DFT results

L12 Fe3Pt, at 3 GPa by GGA-PBE -> net spin moment 2.11 μB/atom; vs experiment: Fe3Pt (Cu3Au (L1_2) type, ordered, Pm-3m) at ambient pressure: saturation moment per atom = 2.2 μB (extrapolated to 0 K, magnetization)
ordered InOCl0.5Br0.5 [Pmm2] by PBE+D3(BJ) (remark: without LO-TO splitting) -> ω_max(Γ) 604 1/cm
K2TaVO6 [P4/mmm] by r²SCAN (remark: doubtful: the gap is so narrow that the bands may be inverted) -> m_h* (harmonic average over directions) 1.683 m₀
lanarkite-type Pb2MoO5 by r²SCAN -> calculated electronic band gap 3.07 eV; vs experiment: band gap = 4.25 eV (single crystal, optical absorption edge)
ordered Mg0.375Zn0.625O [P3m1], +2% uniaxial strain along [1-100] by GGA-PBE -> V/N 12.4 Å3/atom
Bi2SSe2, 2D slab by r²SCAN (remark: doubtful: it includes the strain energy of another functional's geometry) -> E_f -0.42 eV atom⁻¹
MoCrB8 [C2/m], at 3 GPa by GGA-PBE -> first-shell Mo bond distance (max.) 2.304 Å, dilatation ΔV/V -1.089 %
TiMo3Se4Te4 [Pm], +1.2% biaxial strain in the (001) plane by rev-vdW-DF2 -> length of lattice vector a 6.255 Å, lattice parameter b 3.478 Å, lattice parameter c 13.22 Å, crystallographic density D_x 6.793 g cm⁻³, ⟨d_NN⟩ 2.620 Å, minimum first-shell distance around Ti 2.526 Å
ordered Hg0.5Cd0.5S0.5Se0.5 [P3m1] by MACE-MPA-0 (machine-learned potential) -> lowest zone-center optical phonon frequency (negative if imaginary) 28.66 1/cm
Sn2Si4C5Ge [P3m1] by PET-OMat-S (machine-learned potential) (remark: without LO-TO splitting) -> ω_max(Γ) 828 1/cm
ordered Si0.5Ge0.5 [P-3m1], +3% biaxial strain in the (0001) plane by PET-OMAD-S (machine-learned potential) -> V/N 22.2 Å3/atom
Cs2TlGaCl3F3 [R3m] by HSE06@PBE -> calculated electronic band gap 2.14 eV
Ba3NiRhO6 [R-3c] by PBE+U -> length of lattice vector a 10.16 Å, lattice parameter c 11.39 Å
TiSiO4 [F-43m] by AM05 -> V/N 20.8 Å3/atom
ZrNiAs [Pnma] by GGA-PBE -> length of lattice vector a 6.515 Å, lattice parameter b 3.896 Å, lattice parameter c 7.340 Å
Co4Ag [C2], +4.5% shear strain between [100] and [010] by GGA-PBEsol -> ⟨d_NN⟩ 2.392 Å, minimum first-shell distance around Co 2.344 Å, first-shell Co bond distance (max.) 3.048 Å
CdZn2O3 [I-4m2], +1.5% biaxial strain in the (001) plane by GGA-PBEsol -> length of lattice vector a 3.366 Å, lattice parameter c 14.03 Å, crystallographic density D_x 6.083 g cm⁻³, ⟨d_NN⟩ 2.020 Å, minimum first-shell distance around O 1.986 Å, first-shell O bond distance (max.) 2.189 Å
La2ScAlO6 [I4/m] by GGA-PBEsol -> length of lattice vector a 5.494 Å, lattice parameter c 7.852 Å, crystallographic density D_x 6.246 g cm⁻³, ⟨d_NN⟩ 2.030 Å
SnGeSiO6 [P2] by rigid-ion Morse (force field) -> lowest zone-center optical phonon frequency (negative if imaginary) -37.50 1/cm
BaCaSn2O6 [P4/mmm] by PBE+U -> average electron effective mass 0.14 m₀
Ga2AlP2Sb [Imm2], -2.25% biaxial strain in the (001) plane by revPBE (remark: doubtful) -> m_h* (harmonic average over directions) 0.206 m₀
HfNbN2 [P-6m2] by rSCAN -> near-Fermi-level density of states (DOS, window half-width ≈ 0.2 eV) 0.341 states/eV per atom, mean Fermi velocity ⟨v_F⟩ 4.589 10⁵ m/s
AsSbSTe2 [Cm] by HSE06@PBE -> calculated minimum direct band gap 0.595 eV
HfPN3 [Amm2] by r²SCAN -> V/N 14.1 Å3/atom
ordered Mg0.5Zn0.5O [R3m], +1.5% biaxial strain in the (0001) plane by rigid-ion Morse (force field) -> lowest zone-center optical phonon frequency (negative if imaginary) 119.8 1/cm
Ti3MoSi2C6 [C2] by GGA-PBEsol -> near-Fermi-level density of states (DOS, window half-width ≈ 0.4 eV) 0.447 states/eV per atom
rhombohedral KNbO3 [R3m], -2.4% uniaxial strain along [11-20] by GW (G0W0@PBE) -> calculated electronic band gap 3.21 eV
Sn7C [P-43m], -4.5% biaxial strain in the (001) plane, other dimensions held by GGA-PBE -> lowest zone-center optical phonon frequency (negative if imaginary) 21.38 1/cm
Ba2BiTaO6 [Pmm2], +3% uniaxial strain along [001], other dimensions held by GGA-PBE -> ⟨d_NN⟩ 2.141 Å, minimum first-shell distance around Bi 2.206 Å, first-shell Bi bond distance (max.) 2.481 Å
α-CdSO4, +1.5% biaxial strain in the (001) plane by PBE0@PBE -> calculated electronic band gap 5.56 eV
wurtzite GaP [P63mc] by PBE+D3 -> V/N 20.8 Å3/atom; vs experiment: GaP (F-43m): volume = 20.24 Å³/atom (diffraction)
BN [P-6m2], +3% biaxial strain in the (0001) plane by GFN1-xTB (tight binding) -> lowest zone-center optical phonon frequency (negative if imaginary) 13.11 1/cm